Computed values

[r2SCAN meta-GGA] rutile WO2 (space group P42/mnm, no. 136): ΔEf = -2.01 eV per atom; vs experiment: WO2 (P21/c): formation enthalpy -1.9371 eV/atom (298 K)
[HSEsol] B1 CaTe: ΔEf = -1.86 eV per atom; vs experiment: formation enthalpy -263.6 kJ/mol (B1, 298.15 K)
[r²SCAN+rVV10] NdBi3 (space group I4/mmm): ΔEf = -0.52 eV per atom
[HSE06 hybrid DFT] ilmenite-type TiZnO3: ΔEf = -2.53 eV per atom; vs experiment: formation enthalpy -309.1 kcal/mol (298 K)
[r²SCAN+rVV10] rhombohedral YLi3S3 (space group R-3, no. 148): ΔEf = -1.84 eV per atom
[r2SCAN meta-GGA] cubic Cu2Zr4N (space group Fd-3m, no. 227): ΔEf = -0.72 eV per atom
[r²SCAN+rVV10] monoclinic WLa2SrO7 (space group P21/c, no. 14): ΔEf = -3.21 eV per atom
[r2SCAN meta-GGA] orthorhombic Al15Ir24RuLa8 (space group Cmm2, no. 35): ΔEf = -0.88 eV per atom
[r²SCAN+rVV10] Sc6As5Te (space group C2/m): ΔEf = -1.59 eV per atom
[r2SCAN meta-GGA] monoclinic Mn4CaO8 (space group P21/c, no. 14): ΔEf = -2.30 eV per atom
[r2SCAN meta-GGA] LaPt2Ge2 (space group P21/c): ΔEf = -1.05 eV per atom
[r2SCAN meta-GGA] tetragonal Zr2BN (space group P4/mmm, no. 123): ΔEf = -1.33 eV per atom
[r2SCAN meta-GGA] La16Pd31HgB32C16 (space group I-42m): ΔEf = -0.56 eV per atom
[r²SCAN+rVV10] BaCoO2 (space group P3121): ΔEf = -2.04 eV per atom
[BEEF-vdW] CuAl2-type Sn2Fe: ΔEf = 0.05 eV per atom
[r²SCANh] cubic VZr7Pb8O24 (space group Pm-3m, no. 221): ΔEf = -2.58 eV per atom
[DFT (PBEsol)] rhombohedral GaCu2Sr (space group R-3m, no. 166): ΔEf = -0.25 eV per atom
[r2SCAN meta-GGA] orthorhombic Y3SiS2 (space group Immm, no. 71): ΔEf = -1.88 eV per atom
[r2SCAN meta-GGA] tetragonal Mo4W4V3 (space group I4/mmm, no. 139): ΔEf = -0.08 eV per atom
[r²SCANh] rhombohedral Pt7CoN16 (space group R-3, no. 148): ΔEf = 0.37 eV per atom
[r2SCAN meta-GGA] orthorhombic CuY2Si3 (space group Fmmm, no. 69): ΔEf = -0.80 eV per atom
[r2SCAN meta-GGA] orthorhombic Al2PtMg (space group Cmcm, no. 63): ΔEf = -0.77 eV per atom
[r²SCAN+U] monoclinic VIrO5 (space group C2/c, no. 15): ΔEf = -1.54 eV per atom
[r2SCAN meta-GGA] Zr5NbC5 (space group C2/m): ΔEf = -0.87 eV per atom
[r2SCAN meta-GGA] roquesite (InCuS2), treated as non-magnetic: ΔEf = -0.65 eV per atom; vs experiment: InCuS2 (I-42d): formation enthalpy -0.574 eV per atom (give or take 0.034, from 902 to 1,110 K, by Knudsen-cell mass spectrometry)
[r²SCAN+rVV10] CuMgInTe3 (space group C2221): ΔEf = -0.55 eV per atom
[B3LYP] zincblende AlP: ΔEf = -0.96 eV per atom; vs experiment: formation enthalpy -160 kJ/mol, or -0.85 eV/atom (298 K, thermochemical tables)
[r2SCAN meta-GGA] tetragonal NiSb2O6 (space group P42/mnm, no. 136): ΔEf = -1.52 eV per atom
[r²SCAN+rVV10] orthorhombic AlTeBr (space group Pnnm, no. 58): ΔEf = -0.87 eV per atom
[r²SCANh] MgInCrO4 (space group Imma): ΔEf = -2.38 eV per atom
[r²SCAN+rVV10] orthorhombic In3Hf10Sb3 (space group Fmm2, no. 42): ΔEf = -0.45 eV per atom
[r²SCAN+rVV10] Ba2PBr (space group R-3m): ΔEf = -1.85 eV per atom